rVV10 gives monoclinic C₁₀H₂₄P₂O₄ (space group C2/m) (remark: doubtful: the cell may not be fully relaxed) a lattice constant a of 12.32 Å, a lattice constant c of 7.989 Å and a β of the conventional cell of 118.9 °.
r2SCAN gives tetragonal CaRuCuSi₂ (space group I4̄m2) a volume of 16.3 Å³ per atom.
HSE06 gives SrPbMo2O8 (space group I-4) (+1.6% uniaxial strain along [001]) a lattice constant a of 5.426 Å, a lattice constant c of 12.30 Å, a density of 5.638 g/cm³, a mean distance to the nearest neighbour of 1.910 Å, a shortest distance from Pb to its first shell of neighbours of 2.647 Å and a longest distance from Pb to its first shell of neighbours of 2.652 Å.
rVV10 gives rhombohedral C₄Cl₃CoO₄Si (space group R3) an energy of formation of -0.97 eV per atom.
r2SCAN predicts that tetragonal K₂ZrF₄Br₂ (space group I4/mmm) has a theoretical band gap of 4.98 eV.
PBEsol predicts that tetragonal Hf₃MnPd₁₂ (space group P4/mmm) (+4.5% shear strain between [001] and [110]) has a density of states within about 0.4 eV of the Fermi level of 0.372 states/eV per atom, a spin polarisation near the Fermi level of 14.67 %, an energy relative to the unstrained cell of 11.15 meV/atom and a shear stress of 5.208 GPa.
r2SCAN gives monoclinic Cu₄ZnHgSn₂Se₆Te₂ (space group Cm) a volume of 25.3 Å³ per atom.
mBJ predicts that cubic Ti₄Co₃IrBi₄ (space group P4̄3m) has an onset of strong absorption (10 per μm) of 1.589 eV, a reflectance at 589 nm of 59.87 %, a refractive index at 589 nm of 5.324, an extinction coefficient at 589 nm of 3.615, a refractive index at 193 nm of 1.582 and an extinction coefficient at 193 nm of 2.211.
PBEsol gives cubic La₆C₂SnSb (space group Fm3̄m) a density of states within about 0.2 eV of the Fermi level of 0.642 states/eV per atom, a shear modulus (Hill average) of 41.99 GPa, a Young's modulus (Hill average) of 104.4 GPa, an elastic constant C11 of 139.9 GPa, an elastic constant C12 of 31.65 GPa and an elastic constant C44 of 35.40 GPa.
r2SCAN+D3(BJ) predicts that C5H5BO4 (space group P21/c) (-1.2% biaxial strain in the (001) plane) has a hole mass (harmonic mean over directions) of 2.256 m_e.
rVV10 gives C48H20Cl4 (space group P-1) (at 2 GPa) a volume of 9.3 Å³ per atom. As measured, C48H20Cl4 (P-1) at ambient pressure has a volume of 10.75 Å³/atom (200 K, diffraction).
rSCAN gives monoclinic Ir₃CuAl₄ (space group P2/m) a density of states within about 0.2 eV of the Fermi level of 0.323 states/eV per atom.
BLYP predicts that triclinic AlGa₃Sn₄O₁₄ (space group P1) (on the lattice of AlGa3Ge4O14) (remark: doubtful: a control may not isolate what it is meant to, or may not be quite as described) has a theoretical band gap of 1.32 eV.
PBEsol gives orthorhombic Mg₅BeNiS₈ (space group Immm) a bulk modulus of 70 GPa.
r2SCAN gives orthorhombic VRe (space group Imma) (on the lattice of VCr) a mean distance to the nearest neighbour of 2.477 Å and a mean distance from the Re site to its 8 nearest neighbours of 2.522 Å.
HSE06 gives tetragonal K₃Rb₂AuO₂Te (space group P4̄m2) a mean electron mass of 0.90 electron masses.
PET-OMAD-S (machine-learned potential) predicts that triclinic Ga₃BPAs₂Sb (space group P1) has a bulk modulus of 76 GPa.
PBEsol predicts that tetragonal FePt₂Cd (space group P4/mmm) has a bulk modulus of 193 GPa.
LDA gives hexagonal VSe (space group P6₃/mmc) (-2.4% biaxial strain in the (10-10) plane) (remark: not the ground state) a net moment of 1.23 μB per atom.
r2SCAN gives orthorhombic MgCd₂SnO₄ (space group Imm2) (at 15 GPa) a lattice constant a of 5.523 Å, a lattice constant b of 5.652 Å, a lattice constant c of 6.398 Å, a density of 7.181 g/cm³, a mean distance to the nearest neighbour of 2.066 Å and a shortest distance from Mg to its first shell of neighbours of 1.983 Å.
PET-OMat-S (machine-learned potential) predicts that orthorhombic Cu₃Co₂PtNi₂ (space group Fmmm) has a lowest optical phonon at the zone centre (negative if imaginary) of 73.83 cm⁻¹.
MACE-MPA-0 (machine-learned potential) predicts that cubic B₄SbAs₃ (space group P4̄3m) has a shear modulus (Hill average) of 66.78 GPa, a Young's modulus (Hill average) of 176.0 GPa, an elastic constant C11 of 223.7 GPa, an elastic constant C12 of 129.5 GPa, an elastic constant C44 of 84.41 GPa and a Poisson's ratio (Hill average) of 0.318.
vdW-DF-cx predicts that monoclinic Cd₃Zn₂Se₃Te₂ (space group Cm) (-1.5% uniaxial strain along [100]) has a hole mass (harmonic mean over directions) of 0.434 m_e.
r2SCAN predicts that Ta6CrOsRu4 (space group Immm) has a lattice constant a of 4.389 Å, a lattice constant b of 6.421 Å, a lattice constant c of 13.23 Å, a density of 15.43 g/cm³, a mean distance to the nearest neighbour of 2.690 Å and a shortest distance from Ru to its first shell of neighbours of 2.698 Å.